| compound | symmetry | theory | volume [Å^3/atom] | measured |
|---|---|---|---|---|
| Ti | R-3m, No. 166 | r²SCAN | 17.4 | Ti (P63/mmc): volume 17.66 Å³/atom (diffraction) |